1. GeSi2 (I-4m2), -2% uniaxial strain along [001]: GLLB-SC hole mass (harmonic mean over directions) 0.201 m_e
2. Al4Se3S (P3m1), -1.5% biaxial strain in the (0001) plane: PBE+D3(BJ) energy relative to the unstrained cell 4.429 meV/atom, mean in-plane stress, positive in tension -1.881 GPa
3. IrO2 (Fm-3m, No. 225), on the lattice of HfO2: revPBE theoretical band gap 0.00 eV [experimental value: unstrained IrO2 (rutile, P42/mnm): band gap 0 eV (metallic, no gap)]
4. hcp Ag (P63/mmc): DFT (PBEsol) lattice constant a 2.852 Å, lattice constant c 4.740 Å, density 10.73 g/cm³, mean distance to the nearest neighbour 2.852 Å [experimental value: a = 2.93, c = 4.79 Å (diffraction); Ag (fcc, Fm-3m): density 10.53 g/cm³]
5. Ge2Bi2Te5 (Cm, No. 8), +2% biaxial strain in the (100) plane, other dimensions held: PBE0@PBE (remark: doubtful: the step to a band edge, which was taken from another method's bands, may not hold here) theoretical smallest direct gap 1.288 eV
6. Al6NbTi (P4/mmm, No. 123): DFT (PBEsol) density of states within about 0.2 eV of the Fermi level 0.294 states/eV per atom
7. Sc2Ge2Te5 (P-3m1, No. 164): rev-vdW-DF2 volume 28.5 Å³/atom
8. CuNa3O3 (P4_2/mnm, No. 136), +0.75% biaxial strain in the (110) plane: DFT-LDA (remark: doubtful) hole mass (harmonic mean over directions) 6.649 m_e